Computed values

MS2 gives CrB-type ZrCu (remark: doubtful: it includes the strain energy of another functional's geometry) an energy relative to the CsCl type structure of -27.90 meV/atom.
HSE06 predicts that CaPbZrTiO6 (Amm2) (remark: doubtful: it includes the strain energy of another functional's geometry) has an energy relative to the Pm order of 3.154 meV/atom.
PBEsol predicts that Al3GaSb2As2 (Fmm2) has a hole mass (harmonic mean over directions) of 0.127 m_e, a shear modulus (Hill average) of 33.28 GPa and a Young's modulus (Hill average) of 83.83 GPa.
r²SCAN predicts that NaCl-type CdS has a volume of 20.3 Å³/atom. Experiment gives CdS (F-43m) a volume of 24.81 Å³/atom (diffraction).
PBE gives HgSiNP (P3m1) (remark: without LO-TO splitting) a highest zone-center phonon of 914 cm-1.
PET-MAD-S 1.6+D3(BJ) (machine-learned potential) predicts that the tantalum molybdenum rhenium sulfide TaMo2ReS8 (Pmm2) has a formation energy of -1.05 eV/atom.
MACE-MPA-0 (machine-learned potential) predicts that the iron silicide FeSi (Pm-3m) has an energy relative to the P213 structure of -11.31 meV/atom.
PBE gives the strontium manganese germanide Sr2Mn3Ge5 (Ibam) a largest spin moment on one atom of 3.230 μB.
PBEsol predicts that an atomically thin sheet of cadmium manganese chloride CdMnCl4 (ΔL/L_0 = +2% along the in-plane direction orthogonal to a shortest lattice vector, other dimensions clamped) has an electron affinity of 4.41 eV.
PBEsol gives the hafnium titanium oxide HfTiO4 (Pmmm) (-1.2% strain applied along the [100] axis) a theoretical band gap of 1.90 eV. As measured, HfTiO4 (orthorhombic, Pbcn) has an optical gap of 3.42 eV (nanostructure, nanocrystalline sputtered film, allowed indirect transition, optical transmission).
PBE gives FePt2Li intermetallic (P4/mmm) (remark: not the ground state; doubtful: it includes the strain energy of another functional's geometry) a formation energy of -0.32 eV/atom.
LDA predicts that the indium gallium arsenide In3Ga2As5 (Cm) has a volume of 25.5 Å³/atom.
PBE gives baddeleyite-type TiO2 (P21/c) (remark: doubtful: it includes the strain energy of another functional's geometry) a formation energy of -2.98 eV/atom. In experiments on TiO2 (phase not stated), the formation enthalpy is -944.7 kJ/mol (298 K).
PBEsol predicts that tetragonal PdO (P42/mmc) has a shear modulus (Hill average) of 36.25 GPa, a Young's modulus (Hill average) of 102.0 GPa, an elastic constant C11 of 239.4 GPa, an elastic constant C12 of 109.6 GPa, an elastic constant C13 of 172.7 GPa and an elastic constant C33 of 349.3 GPa.
CHGNet 0.3.0 (machine-learned potential) predicts that Cs2NaAlF6 (Fm-3m) has a volume of 16.6 Å³/atom. Measurements on Cs2NaAlF6 (R-3m) find a volume of 16.46 Å³/atom (diffraction).
PBE predicts that Pb4SSeTe2 (P2/m) has a formation energy of -0.47 eV/atom.